Computed values

According to r²SCAN, La4GaPS2 (P2/m) (on the lattice of Y4GaPS2) has a near-Fermi-level density of states (DOS, window half-width ≈ 0.2 eV) of 0.341 states/eV per atom.
According to BEEF-vdW, MgNbZn2 (Fm-3m) has a near-Fermi-level density of states (DOS, window half-width ≈ 0.2 eV) of 1.053 states/eV per atom, a ⟨v_F⟩ of 2.665 10⁵ m/s, a Drude plasma energy ħω_p averaged over directions of 4.319 eV and a mean ρ_0 × λ over crystal directions of 10.28 10⁻¹⁶ Ω m².
At the GGA-PBEsol level, Zr2InN (P63/mmc) (-1% biaxial strain in the (11-20) plane) shows a near-Fermi-level density of states (DOS, window half-width ≈ 0.2 eV) of 0.407 states/eV per atom, a strain energy per atom of 2.900 meV/atom and a mean in-plane stress (negative in compression) of -2.795 GPa.
At the WC level, VRuFe4 (F-43m) (remark: doubtful) shows a near-Fermi-level density of states (DOS, window half-width ≈ 0.2 eV) of 1.393 states/eV per atom, a near-E_F spin polarization of -19.90 % and a maximum site-projected spin moment of 2.058 μB.
According to GGA-PBEsol, CdMn₂Si (No. 123) has a near-Fermi-level density of states (DOS, window half-width ≈ 0.2 eV) of 0.579 states/eV per atom, a ⟨v_F⟩ of 3.650 10⁵ m/s, a near-E_F spin polarization of -40.53 % and a maximum site-projected spin moment of 2.247 μB.
At the TPSS level, AuC₂GaNb₄ (No. 187) shows a near-Fermi-level density of states (DOS, window half-width ≈ 0.2 eV) of 0.384 states/eV per atom.
According to r²SCAN, Cu₃Ni₂Sr (No. 191) (on the lattice of SrNi2Zn3) has a near-Fermi-level density of states (DOS, window half-width ≈ 0.2 eV) of 0.690 states/eV per atom, a maximum site-projected spin moment of 0.027 μB, a Drude plasma energy ħω_p averaged over directions of 4.012 eV, a basal-plane Drude plasma energy ħω_p of 3.832 eV, a ħω_p,c of 4.349 eV and a mean ρ_0 × λ over crystal directions of 14.66 10⁻¹⁶ Ω m².
At the HSE level, hcp Al (No. 194) (remark: doubtful: the k-mesh, or the interpolation on it, may be too coarse) shows a near-Fermi-level density of states (DOS, window half-width ≈ 0.2 eV) of 0.372 states/eV per atom.
At the HSEsol level, MoPt5 (Cmmm) shows a near-Fermi-level density of states (DOS, window half-width ≈ 0.2 eV) of 0.726 states/eV per atom.
According to r²SCAN+SOC, GaGeZn₄ (No. 47) has a near-Fermi-level density of states (DOS, window half-width ≈ 0.2 eV) of 0.292 states/eV per atom.
At the r²SCAN level, AuAgIn (F-43m) shows a near-Fermi-level density of states (DOS, window half-width ≈ 0.2 eV) of 0.386 states/eV per atom and a ⟨v_F⟩ of 11.36 10⁵ m/s.
At the HSE12s level, Au₂BLaZn₂ (No. 123) (on the lattice of LaRh2Zn2B) shows a near-Fermi-level density of states (DOS, window half-width ≈ 0.2 eV) of 0.453 states/eV per atom.
At the BEEF-vdW level, ZrTaAlC (P63mc) (on the lattice of TiTaAlC) shows a near-Fermi-level density of states (DOS, window half-width ≈ 0.2 eV) of 0.297 states/eV per atom.
At the r²SCAN+SOC level, AgAsCl₆Cs (No. 5) (+0.5% uniaxial strain along [001]) (remark: doubtful: the average over energy may be far from the value at the Fermi level itself, and can even change the other way) shows a near-Fermi-level density of states (DOS, window half-width ≈ 0.2 eV) of 0.581 states/eV per atom.
At the HSE level, C₅Mo₂Si₃ (No. 160) (-1.5% uniaxial strain along [0001], other dimensions held) shows a near-Fermi-level density of states (DOS, window half-width ≈ 0.2 eV) of 0.215 states/eV per atom, a strain energy per atom of 3.856 meV/atom and a uniaxial normal stress (compression negative) of -7.522 GPa.
At the HSE level, LaAgZn2 (F-43m) shows a near-Fermi-level density of states (DOS, window half-width ≈ 0.2 eV) of 0.403 states/eV per atom, a ⟨v_F⟩ of 5.364 10⁵ m/s, a Voigt–Reuss–Hill shear modulus of 7.54 GPa, an aggregate Young's modulus Y (VRH) of 21.74 GPa, a c11 of 85.60 GPa and a c12 of 49.99 GPa.
At the DFT-LDA level, SnCu (Cmcm) shows a near-Fermi-level density of states (DOS, window half-width ≈ 0.2 eV) of 0.344 states/eV per atom and a ⟨v_F⟩ of 10.86 10⁵ m/s.
According to HISS, Ba2ScTiO6 (Fm-3m) has a near-Fermi-level density of states (DOS, window half-width ≈ 0.2 eV) of 0.526 states/eV per atom.
According to HISS+SOC, delafossite O₂PdRh has a near-Fermi-level density of states (DOS, window half-width ≈ 0.2 eV) of 0.078 states/eV per atom.
According to r²SCAN+rVV10, L12 Fe₃Pt has a near-Fermi-level density of states (DOS, window half-width ≈ 0.2 eV) of 0.942 states/eV per atom, a ⟨v_F⟩ of 3.134 10⁵ m/s, a near-E_F spin polarization of -78.34 % and a maximum site-projected spin moment of 3.076 μB. Experimentally, it has an ordered moment of 2.7 μB (for Fe).
According to DFT-LDA, AgIr₂Rh (No. 25) has a near-Fermi-level density of states (DOS, window half-width ≈ 0.2 eV) of 1.063 states/eV per atom and a ⟨v_F⟩ of 3.419 10⁵ m/s.
At the HSE level, InMn (No. 191) shows a near-Fermi-level density of states (DOS, window half-width ≈ 0.2 eV) of 0.445 states/eV per atom, a near-E_F spin polarization of -26.04 % and a maximum site-projected spin moment of 4.250 μB.
At the LAK level, AsCaSc (No. 129) shows a near-Fermi-level density of states (DOS, window half-width ≈ 0.2 eV) of 0.477 states/eV per atom.
According to GGA-PBEsol, AlO₄W (No. 65) has a near-Fermi-level density of states (DOS, window half-width ≈ 0.2 eV) of 0.218 states/eV per atom, a Voigt–Reuss–Hill shear modulus of 143.3 GPa, an aggregate Young's modulus Y (VRH) of 361.9 GPa, a total energy with respect to the C2/m structure of 40.02 meV/atom, a Poisson's ratio (Hill) of 0.262 and a speed of sound (longitudinal, polycrystalline) of 7.626 km s⁻¹.